Calculated properties

DFT-r2SCAN gives VAlO3 (#148) a maximum local spin moment of 1.842 μ_B. vdW-DF-cx gives ThCr2Si2-type LaIr2Si2 a computed E_gap of 0.00 eV. Experimentally, LaIr2Si2 (P4/nmm) has a band gap of 0 eV (a metal, no gap). PET-OMat-S (machine-learned potential) predicts that Hg4SeTe3 (#42) has an average volume per atom of 35.3 A^3/atom. DFT-PBE predicts that a (11-20)-oriented InGa3Sb4 surface (#160) (film 4.5 angstroms in thickness) has an ionisation energy of 4.83 eV.